Task: estimate the GGA-PBEsol result for B6P5Sb [Cm, no. 8].
Answer: computed band gap 0.39 eV

Q: What does WC give for TaMoSi [Pnma, no. 62] (remark: doubtful: it includes the strain energy of another functional's geometry)?
A: The formation energy is -0.49 eV/atom.

Task: estimate the DFT-LDA result for TiCo2NiSi5 [P3m1, no. 156] (uniaxial [11-20] strain of +1.6%).
Answer: volume 12.9 Å³/atom

Q: What does HSE06+D3(BJ) give for C6H2B2Cl2O4 [P-1, no. 2] (at p = 1 GPa)?
A: The volume is 12.1 Å³/atom.
When C6H2B2Cl2O4 (P-1) at ambient pressure is measured, the volume is 13.04 Å³/atom (100 K, diffraction).

Q: What does HSE give for SnGe3Se2Te2 [R3m, no. 160] (uniaxial [1-100] strain of -2.25%)?
A: The computed smallest direct gap is 0.723 eV.

Task: estimate the GGA-PBEsol result for Cu2Au3Sb [Cmmm, no. 65] (remark: without LO-TO splitting).
Answer: highest zone-center phonon 152 cm-1

Q: What does r²SCAN give for C15 ZrCr2?
A: The density is 7.268 g/cm³, the mean distance to the nearest neighbour is 2.652 Å, the lattice constant a is 7.093 Å and the mean distance from the Cr site to its 6 nearest neighbours is 2.508 Å.
Measurements on it find a = 7.198 Å (C15, baked, X-ray diffraction). Measurements on ZrCr2 (phase not stated) find a density of 6.8 g/cm³.

Q: What does EAM (force field) give for FePt2Ni6 [C2/m, no. 12]?
A: The volume is 11.5 Å³/atom.

Task: estimate the r²SCAN result for VW2AlC2 [P63/mmc].
Answer: density of states within about 0.4 eV of the Fermi level 0.653 states/eV per atom

Task: estimate the HSE result for Co2Pd2Cu [I4mm].
Answer: density of states within about 0.2 eV of the Fermi level 0.352 states/eV per atom, spin polarisation near the Fermi level -28.04 % and largest spin moment on one atom 2.266 μB

Q: What does GGA-PBEsol give for Ca2MnSe3 [Cmcm, no. 63] (ferromagnetic (001) sheets with alternating magnetization)?
A: The largest spin moment on one atom is 3.904 μB and the energy relative to the ferromagnetic start is -55.25 meV per Mn atom.

Q: What does r²SCAN give for Ge2CdBi2 [I4/mmm, no. 139] (lattice parameters set to Sn2CdBi2 values)?
A: The density of states within about 0.2 eV of the Fermi level is 0.539 states/eV per atom.

Task: estimate the PET-OMat-S (machine-learned potential) result for Pb3In2Zn2P4 [P-3m1, no. 164].
Answer: volume 23.8 Å³/atom

Task: estimate the SevenNet-l3i5 (machine-learned potential) result for Mn2O3 (dimanganese trioxide) [R-3, no. 148] (remark: without LO-TO splitting).
Answer: highest zone-center phonon 554 cm-1

Q: What does DFT-LDA give for ordered Hf0.75Ti0.25S2 [R-3m, no. 166]?
A: The computed smallest direct gap is 0.236 eV.

Task: estimate the r²SCAN result for V3GaO8 [Cm] (spins alternating (010) planes).
Answer: computed band gap 0.00 eV